DFT results

| Formula | Symmetry | System | Functional | Remark | Result | measured |
|---|---|---|---|---|---|---|
| MoPd4Ag | Pmmm | biaxial ε∥ = +2.4%, (010) plane | hybrid DFT (HSE06) | - | DOS within ~0.2 eV of EF 0.397 states/eV per atom | - |
| PbSnO2 | Pmmn | - | r²SCAN+rVV10 | - | volume 20.8 Å3/atom | - |
| Sc3Au2In | P4/mmm | - | DFT (PBEsol) | - | bulk modulus K 98 GPa | - |
| CO2 phase III | - | pressure: 4 GPa | HSE06+D3 | - | longest O–X distance (X = first-shell neighbor) 1.160 Å; ΔV/V0 -21.95 % | - |
| B6NP5 | Pmm2 | +3% biaxial (001) strain at constant perpendicular cell length | DFT (PBEsol) | - | threshold energy for strong absorption (10 per micrometer) 3.349 eV; reflectivity at 589 nm 29.07 %; n at 589 nm 3.338; imaginary refractive index (589 nm) 0.080; n at 193 nm 2.817; imaginary refractive index (193 nm) 3.567 | - |
| ZrPt2Ni | I4/mmm | - | DFT (r2SCAN) | - | DOS within ~0.2 eV of EF 0.501 states/eV per atom; average Fermi velocity 3.804 10⁵ m/s; polycrystalline shear modulus in the Voigt-Reuss-Hill approximation 90.43 GPa; E_VRH 238.6 GPa; elastic stiffness coefficient c11 290.9 GPa; elastic stiffness coefficient c12 184.4 GPa | - |
| MgLa2SiO6 | R-3 | -3.6% biaxial strain in the (0001) plane | DFT (r2SCAN) | doubtful | directionally averaged hole effective mass (harmonic mean) 1.340 m_e | - |
| VSnS2Se2 | Pm | biaxial ε∥ = +4.5%, (100) plane | r²SCAN+rVV10 | - | magnetic moment 0.16 μB/atom | - |
| Fe4CoNi15 | P4/mmm | -2% [110] uniaxial strain | DFT (PBEsol) | - | average transverse strain 0.558 % | - |
| C2Br6Se | P21/m | at 3 GPa | HSE06+D3(BJ) | - | calculated band-gap energy 1.52 eV | - |
| NdSiO | C2/m | - | hybrid DFT (HSE06) | not the ground state | maximum spin magnetic moment on a single atom 2.815 μ_B | - |
| Ni4Cu5Sn3 | P3m1 | - | DFT (r2SCAN) | - | ΔEf -0.01 eV per atom | - |
| InGaNAs | Cm | - | DFT (r2SCAN) | - | mean bond length between the N site and its 4 nearest neighbours 2.139 Å | - |
| MnCuPt6 | I4/mmm | - | DFT (PBEsol) | - | volume 14.3 Å3/atom | - |
| PbSnO3 | I4/m | pressure: 5 GPa | hybrid DFT (HSE06) | - | calculated minimum vertical band gap 2.934 eV | PbSnO3 (Fd-3m) at ambient pressure: band gap = 2.8 eV (powder, UV-vis diffuse reflectance) |
| Mn2MoN | P-6m2 | - | PET-OMat-S (machine-learned potential) | - | ΔEf -0.17 eV per atom | - |
| MoCoGe | Pnma | at 6 GPa | DFT (r2SCAN) | - | volume 12.9 Å3/atom | - |
| Cd3Hg2Se4Te | R3m | - | DFT (PBEsol) | - | polycrystalline shear modulus in the Voigt-Reuss-Hill approximation 14.39 GPa; E_VRH 39.33 GPa; elastic stiffness coefficient c11 72.89 GPa; elastic stiffness coefficient c12 39.53 GPa; elastic stiffness coefficient c13 34.72 GPa; elastic stiffness coefficient c33 77.95 GPa | - |
| SrHgGeSe4 | Ama2 | - | DFT (r2SCAN) | - | volume 28.5 Å3/atom | volume = 27.61 Å³/atom (293 K, diffraction) |
| Y6HgIn5 | Cmmm | - | MACE-MPA-0 (machine-learned potential) | - | bulk modulus K 60 GPa | - |
| double perovskite Ba2ScNbO6 | - | - | hybrid DFT (HSE06) | doubtful: it includes the strain energy of another functional's geometry | ΔEf -3.30 eV per atom | - |
| CS2 | P42/mnm | - | r²SCAN+D3(BJ) | - | elastic stiffness coefficient c33 8.52 GPa; elastic stiffness coefficient c44 3.48 GPa | - |
| Ti5CuNi2 | P4/mmm | - | EAM (force field) | - | volume 15.3 Å3/atom | - |
| V2MnS4Se2 | P3m1 | - | rMS-RPBEl | - | calculated band-gap energy 0.00 eV | - |